{"formula": "Pr5Sn3", "sg": "P63/mcm", "case": "spin polarization neglected", "xc": "DFT (r2SCAN)", "V/N [Å³/atom]": 33.0}
{"formula": "Ti3Rh2Al", "sg": "Fd-3m", "xc": "DFT (r2SCAN)", "shear modulus of elasticity [GPa]": 68.3, "E [GPa]": 181}
{"formula": "3C-SiC", "xc": "hybrid DFT (HSE06)", "calculated bandgap [eV]": 2.23, "lab value": "band gap = 2.4 eV (3C, indirect, low temperature)"}
{"formula": "Zr2CuGe4", "sg": "Cmcm", "xc": "DFT (r2SCAN)", "ΔHf [eV per atom]": -0.57}
{"formula": "CaV2O4", "sg": "Fddd", "xc": "r2SCAN+U", "ΔHf [eV per atom]": -2.73}
{"formula": "KCo2Se3", "sg": "P21/m", "xc": "DFT (r2SCAN)", "calculated bandgap [eV]": 0.62}
{"formula": "BaAl2Te4", "sg": "P4/nbm", "xc": "r2SCAN+rVV10", "magnetic moment [μB per atom]": 0.00}
{"formula": "ScAsS4", "sg": "P-1", "xc": "the RPA on a reaction (on r2SCAN's orbitals)", "RPA reaction energy for release of solid S [eV per S atom]": -0.45}
{"formula": "Ba4Hf3O10", "sg": "I4/mmm", "xc": "G₀W₀@r2SCAN", "offset of the lowest direct bandgap above the fundamental bandgap in one-shot GW before excitonic corrections [eV]": 0.12}
{"formula": "Th2NiC", "sg": "Cmcm", "case": "(111) facet, spin polarization neglected", "xc": "DFT (r2SCAN)", "work function φ [eV]": 2.89}
{"formula": "B2 CaHg", "xc": "revTPSS", "V/N [Å³/atom]": 26.3}
{"formula": "Fe8Ga", "sg": "I4/mmm", "xc": "r2SCAN+DMFT at 600 K with a fixed double counting, paramagnetic", "calculated paramagnetic-phase band gap from dynamical mean-field theory [eV]": 0.0, "maximum root-mean-square z component of the instantaneous local moment in DMFT [μB]": 2.44, "long-time local moment from DMFT [μB]": 1.97}
{"formula": "MgZn3Te4", "sg": "I-42m", "xc": "hybrid DFT (HSE06)", "bulk modulus K at the HSE06 level [GPa]": 45, "elastic shear modulus μ at the HSE06 level [GPa]": 21, "modulus of elasticity (HSE06) [GPa]": 53}
{"formula": "MgBe2Se3", "sg": "Cmc21", "xc": "the RPA on formation and cohesion (on r2SCAN's orbitals)", "formation energy in the random phase approximation [eV per atom]": -1.16, "cohesive energy E_coh from ACFDT-RPA [eV per atom]": 3.64}
{"formula": "Lu3Mn4Ge4", "sg": "Immm", "case": "(001) facet", "xc": "DFT (r2SCAN)", "surface energy σ [J/m²]": 1.62}
{"formula": "Ag2HgSnSe2S2", "sg": "C2", "xc": "r2SCAN+rVV10", "calculated bandgap [eV]": 0.24}
{"formula": "Ni5Ir", "sg": "C2/m", "xc": "DFT (r2SCAN)", "magnetic moment [μB per atom]": 0.81}
{"formula": "scheelite-type LiBiF4", "case": "(213) facet", "xc": "r2SCAN+rVV10", "surface energy σ [J/m²]": 0.58}
{"formula": "Sc2PtSn", "sg": "P21/m", "xc": "r2SCAN+rVV10", "V/N [Å³/atom]": 20.6}
{"formula": "Y3Ir4Ge13", "sg": "Pm-3n", "case": "(100) surface", "xc": "DFT (r2SCAN)", "surface energy σ [J/m²]": 1.07}
{"formula": "Ca2In", "sg": "Pnma", "case": "(112) facet", "xc": "DFT (r2SCAN)", "surface energy σ [J/m²]": 0.70}
{"formula": "BaV3O8", "sg": "Cm", "xc": "DFT (r2SCAN)", "incompressibility [GPa]": 93}
{"formula": "Y3Te2", "sg": "Pnma", "xc": "DFT (r2SCAN)", "shear modulus of elasticity [GPa]": 38, "E [GPa]": 96}
{"formula": "BaCa2Cl6", "sg": "P-31m", "xc": "DFT (r2SCAN)", "magnetic moment [μB per atom]": 0.00}
{"formula": "NaAg3O2", "sg": "Ibam", "xc": "DFT (r2SCAN)", "V/N [Å³/atom]": 15.8, "lab value": "volume = 16.00 Å³/atom (diffraction)"}
{"formula": "Mo5Ge3", "sg": "I4/mcm", "xc": "DFT (r2SCAN)", "shear modulus of elasticity [GPa]": 106, "E [GPa]": 276}
{"formula": "CuGaSeS", "sg": "I212121", "xc": "r2SCAN's bands and phonons, by Fröhlich's formula", "Fröhlich coupling constant α of the more strongly coupled carrier (r2SCAN phonons)": 0.4}
{"formula": "K2V3Te6", "sg": "C2/m", "xc": "r2SCAN+rVV10", "ΔHf [eV per atom]": -0.73}
{"formula": "SrS2", "sg": "I4/mcm", "xc": "DFT (r2SCAN)", "shear modulus of elasticity [GPa]": 31, "E [GPa]": 78}
{"formula": "Tb11Rh4Cd9", "sg": "Cmmm", "xc": "DFT (r2SCAN)", "shear modulus of elasticity [GPa]": 31.4, "E [GPa]": 82}
{"formula": "LiCl·H2O", "sg": "Cmcm", "xc": "r2SCAN+rVV10", "ΔHf [eV per atom]": -1.51, "lab value": "formation enthalpy = -712.5 kJ/mol for LiH2ClO (powder, 298.15 K, National Bureau of Standards evaluation of thermochemical measurements)"}
{"formula": "Pt5AgSi", "sg": "P4/mmm", "case": "(111) facet", "xc": "DFT (r2SCAN)", "surface energy σ [J/m²]": 1.58}